{"compound": "CdP4 (cadmium tetraphosphide)", "space_group": "P21/c", "system": "uniaxial [001] strain of +1.5%", "measured": "CdP4 (P21/c): a = 5.27, b = 5.19, c = 7.66 Å (X-ray diffraction, on the paper's own axes); unstrained CdP4 (monoclinic, P21/c): density = 3.9 g/cm³", "method": "PBEsol", "a [Å]": 5.200, "lattice constant b [Å]": 5.101, "unit-cell edge length c [Å]": 7.715, "ρ_calc [g cm⁻³]": 3.886, "average distance from each atom to its closest neighbor [Å]": 2.274, "d_min(P–first shell) [Å]": 2.187}
{"compound": "Hf1 O8 Ti3", "space_group": "C2/m", "method": "PBEsol", "a [Å]": 9.286, "lattice constant b [Å]": 6.044, "unit-cell edge length c [Å]": 4.665, "ρ_calc [g cm⁻³]": 5.710, "average distance from each atom to its closest neighbor [Å]": 1.962, "conventional unit cell angle β [°]": 90.39}
{"compound": "Zn3Ga2O6", "space_group": "R3m", "system": "+1% biaxial strain in the (0001) plane", "method": "PBE", "a [Å]": 3.271, "unit-cell edge length c [Å]": 41.80, "ρ_calc [g cm⁻³]": 5.550, "average distance from each atom to its closest neighbor [Å]": 1.990, "d_min(Ga–first shell) [Å]": 1.889, "distance from Ga to its farthest first-shell neighbor [Å]": 2.116}
{"compound": "Ti5CoSb2", "space_group": "I4/mcm", "method": "PBE", "a [Å]": 10.48, "unit-cell edge length c [Å]": 5.067, "ρ_calc [g cm⁻³]": 6.463, "average distance from each atom to its closest neighbor [Å]": 2.603, "d_min(Co–first shell) [Å]": 2.533, "distance from Co to its farthest first-shell neighbor [Å]": 2.567}
{"compound": "w-boron nitride", "system": "uniaxial [11-20] strain of -2.4%", "measured": "unstrained BN (w-BN (wurtzite), P63mc): density = 3.454 g/cm³; unstrained BN (wurtzite (B4), P63mc): a = 2.55, c = 4.215 Å (X-ray powder diffraction)", "method": "PBE", "a [Å]": 2.545, "unit-cell edge length c [Å]": 4.229, "ρ_calc [g cm⁻³]": 3.522, "average distance from each atom to its closest neighbor [Å]": 1.546, "d_min(N–first shell) [Å]": 1.546, "distance from N to its farthest first-shell neighbor [Å]": 1.583}
{"compound": "Co2 O3 Sr1", "space_group": "Cmmm", "system": "NSP calculation", "method": "PBE", "a [Å]": 3.692, "lattice constant b [Å]": 11.63, "unit-cell edge length c [Å]": 3.699, "ρ_calc [g cm⁻³]": 5.301, "average distance from each atom to its closest neighbor [Å]": 1.986}
{"compound": "O8 Ti3 Zr1", "space_group": "C222", "method": "PBE", "a [Å]": 5.444, "lattice constant b [Å]": 10.02, "unit-cell edge length c [Å]": 5.451, "ρ_calc [g cm⁻³]": 4.053, "average distance from each atom to its closest neighbor [Å]": 1.954, "d_min(O–first shell) [Å]": 1.924}
{"compound": "Ga1 In1 Lu2 Se6", "space_group": "P-6m2", "system": "under 1.5 GPa", "method": "PBEsol", "a [Å]": 4.309, "unit-cell edge length c [Å]": 16.02, "ρ_calc [g cm⁻³]": 6.501, "average distance from each atom to its closest neighbor [Å]": 2.622, "d_min(In–first shell) [Å]": 2.488, "distance from In to its farthest first-shell neighbor [Å]": 2.766}
{"compound": "hexagonal zinc telluride", "space_group": "P63mc", "measured": "a = 4.31, c = 7.09 Å (wurtzite, 298 K); ZnTe (F-43m): density = 5.6 g/cm³", "method": "PBEsol", "a [Å]": 4.280, "unit-cell edge length c [Å]": 7.046, "ρ_calc [g cm⁻³]": 5.732, "average distance from each atom to its closest neighbor [Å]": 2.627, "shortest interatomic distance involving Zn [Å]": 2.627}
{"compound": "monoclinic InGaO3", "system": "-3% equibiaxial strain in (001)", "method": "PBEsol", "a [Å]": 12.61, "lattice constant b [Å]": 3.136, "unit-cell edge length c [Å]": 6.166, "ρ_calc [g cm⁻³]": 6.474, "average distance from each atom to its closest neighbor [Å]": 1.895, "d_min(O–first shell) [Å]": 1.827}
{"compound": "Mo1 Re1 Te4", "space_group": "P-6m2", "method": "PBE+D3(BJ)", "a [Å]": 3.537, "unit-cell edge length c [Å]": 13.41, "ρ_calc [g cm⁻³]": 9.055, "average distance from each atom to its closest neighbor [Å]": 2.706}
{"compound": "LiHfZr2", "space_group": "Pmm2", "system": "-1.5% uniaxial strain along [001]", "method": "PBEsol", "a [Å]": 3.036, "lattice constant b [Å]": 5.064, "unit-cell edge length c [Å]": 5.417, "ρ_calc [g cm⁻³]": 7.336, "average distance from each atom to its closest neighbor [Å]": 3.035, "d_min(Li–first shell) [Å]": 3.034}
{"compound": "Ni3 Sn2 Zn3", "space_group": "Pmm2", "method": "PBE", "a [Å]": 4.326, "lattice constant b [Å]": 5.713, "unit-cell edge length c [Å]": 4.900, "ρ_calc [g cm⁻³]": 8.359, "average distance from each atom to its closest neighbor [Å]": 2.565}
{"compound": "Ga4 In1 Sb5", "space_group": "R3m", "system": "uniaxial [0001] strain of -1.5%", "method": "PBEsol", "a [Å]": 4.401, "unit-cell edge length c [Å]": 52.86, "ρ_calc [g cm⁻³]": 5.632, "average distance from each atom to its closest neighbor [Å]": 2.647, "d_min(Ga–first shell) [Å]": 2.625, "distance from Ga to its farthest first-shell neighbor [Å]": 2.669}
{"compound": "Zr2InC MAX phase", "space_group": "P63/mmc", "system": "uniaxial [0001] strain of -3%", "measured": "unstrained Zr2InC (MAX phase, P63/mmc): a = 3.34, c = 14.91 Å; unstrained Zr2InC (P63/mmc): density = 7.1 g/cm³ (theoretical density from lattice parameters)", "method": "r2SCAN", "a [Å]": 3.384, "unit-cell edge length c [Å]": 14.60, "ρ_calc [g cm⁻³]": 7.096, "average distance from each atom to its closest neighbor [Å]": 2.507, "d_min(In–first shell) [Å]": 3.118, "distance from In to its farthest first-shell neighbor [Å]": 3.384}
{"compound": "Hf3Ti2Ga3", "space_group": "P63/mcm", "system": "-1.2% biaxial strain in the (0001) plane", "method": "r2SCAN", "a [Å]": 7.728, "unit-cell edge length c [Å]": 5.474, "ρ_calc [g cm⁻³]": 9.858, "average distance from each atom to its closest neighbor [Å]": 2.704, "d_min(Ti–first shell) [Å]": 2.730, "distance from Ti to its farthest first-shell neighbor [Å]": 2.737}